{"compound": "TaMoCo6", "space_group": "P4/mmm", "method": "EAM (force field)", "mean atomic volume [Å^3/atom]": 12.3}
{"compound": "Sn2Ge2SeTe3", "space_group": "No. 8", "system": "-2% uniaxial deformation along [001]", "method": "revPBE", "mean atomic volume [Å^3/atom]": 30.9}
{"compound": "NiPdPtFe", "space_group": "No. 47", "system": "+3% biaxial strain parallel to (001)", "method": "EAM (force field)", "mean atomic volume [Å^3/atom]": 13.1}
{"compound": "Cu2MgO4", "space_group": "No. 227", "method": "MACE-MPA-0 (machine-learned potential)", "mean atomic volume [Å^3/atom]": 10.7}
{"compound": "BiSc2LaO6", "space_group": "No. 155", "method": "CHGNet 0.3.0 (machine-learned potential)", "mean atomic volume [Å^3/atom]": 13.4}
{"compound": "SiO2", "space_group": "P1", "system": "-1.2% biaxial strain in the (001) plane", "method": "non-SCC DFTB (tight binding)", "mean atomic volume [Å^3/atom]": 15.9, "experiment": "unstrained SiO2 (P1): volume = 14.74 Å³/atom (diffraction)"}
{"compound": "wurtzite HgS", "space_group": "P63mc", "method": "PBEsol", "mean atomic volume [Å^3/atom]": 25.5, "experiment": "HgS (F-43m): volume = 25.05 Å³/atom (diffraction)"}
{"compound": "HfZr2TiO8", "space_group": "P-42m", "system": "+1.5% biaxial strain in the (001) plane", "method": "PBE", "mean atomic volume [Å^3/atom]": 11.2}
{"compound": "tantalum(IV) carbide", "space_group": "No. 194", "method": "CHGNet 0.3.0 (machine-learned potential)", "mean atomic volume [Å^3/atom]": 13.3, "experiment": "TaC (Fm-3m): volume = 11.04 Å³/atom (diffraction)"}
{"compound": "CoAl2Ru", "space_group": "No. 225", "method": "PET-OMat-S (machine-learned potential)", "mean atomic volume [Å^3/atom]": 12.6}
{"compound": "ScSbTe3", "space_group": "No. 156", "method": "r2SCAN+D3(BJ)", "mean atomic volume [Å^3/atom]": 35.4}
{"compound": "ZnSn3O4", "space_group": "No. 25", "system": "Pmm2 atomic arrangement with 45% mixed pairs", "method": "PBE+D3(BJ)", "mean atomic volume [Å^3/atom]": 17.4}